Ge-I by WC → average volume per atom 23.0 Å^3/atom [measured: volume 22.63 Å³/atom (298 K, diffraction)]
Zr2GeSiO8 (space group I-4) by SevenNet-l3i5+D3(BJ) (machine-learned potential) → average volume per atom 10.3 Å^3/atom
CoNiAl (space group P3m1) by DFT-PBE → average volume per atom 11.9 Å^3/atom
RuRh (space group P4/mmm) by DFT-PBE → average volume per atom 14.1 Å^3/atom
KSb2 (space group C2/m) by PET-OMat-S (machine-learned potential) → average volume per atom 40.2 Å^3/atom
Cd6Te2S3Se (space group Cm) by Stillinger-Weber (force field) → average volume per atom 28.1 Å^3/atom
In4Se3S (space group P2_1) by PET-MAD-S 1.6 (machine-learned potential) (remark: doubtful: it relaxed to a cell whose proportions differ from the given one's by over 8%) → average volume per atom 26.8 Å^3/atom
In3PAsSb (space group Imm2) by DFT-PBEsol → average volume per atom 29.0 Å^3/atom
Si2GeO6 (space group C2) by rigid-ion Morse (force field) → average volume per atom 13.7 Å^3/atom
Al7Ga (space group Fm-3m) by DFT-PBEsol → average volume per atom 16.1 Å^3/atom
Na2ZnHgH6 (space group Fm-3m) by PET-MAD-S 1.6 (machine-learned potential) → average volume per atom 11.0 Å^3/atom
cubic perovskite CsZnF3 by DFT-PBEsol → average volume per atom 14.8 Å^3/atom